According to SCAN+rVV10, Sb2Ga2Al3As7 in R3m (remark: doubtful: it includes the strain energy of another functional's geometry) has an E_form of -0.17 eV atom⁻¹.

At the LDA level, Pd4Mg3In5 in P-43m shows a density of states within about 0.4 eV of the Fermi energy of 0.435 states/eV per atom.

According to r²SCAN, Hf3PbO8 in Immm (remark: doubtful: the cell and its end members may not have kept one structure) has an enthalpy of mixing ΔH_mix from the P42/mnm end members PbO2 and HfO2 of 20.77 meV atom⁻¹.

Experimentally, unstrained Cu2CdSnS4 (stannite, I-42m) has a band gap of 1.29 eV (direct). According to HSE06, stannite Cu2CdSnS4 in I-42m (+1.2% uniaxial strain along [100]) has a calculated minimum direct band gap of 1.172 eV, an energy relative to the unstrained structure of 0.417 meV atom⁻¹ and a uniaxial normal stress (compression negative) of 0.527 GPa.

At the DD-PBE0 level, Ba2CaH6 in P-3m1 shows a calculated minimum direct band gap of 4.053 eV.

At the GGA-PBEsol level, Ti6PdSn in Pm-3 shows a compression modulus of 135 GPa.

In the lab, GaS (3-layer polytype, R-3m) shows a band gap of 2.55 eV (film, room-temperature photoluminescence). At the HSE06+D3(BJ) level, GaS in R-3m (under uniaxial strain of -1.5% in the [0001] direction, other dimensions fixed) shows a calculated E_gap of 2.30 eV.

According to r²SCAN, LaZr3 in P4/mmm has an E_form of 0.12 eV atom⁻¹.

According to GGA-PBEsol, Rh3CuNi4 in P4/mmm has a net spin moment of 0.07 Bohr magnetons per atom.

At the DSH level, Mg2Hg4Se3S3 in P1 shows a calculated E_gap of 1.50 eV.

At the MACE-MPA-0+D3(BJ) (machine-learned potential) level, Ca3PbGa4O10 in P1 shows an E_form of -2.38 eV atom⁻¹.

At the SOGGA level, TiTa in Imma shows an average volume per atom of 16.9 Å³ per atom.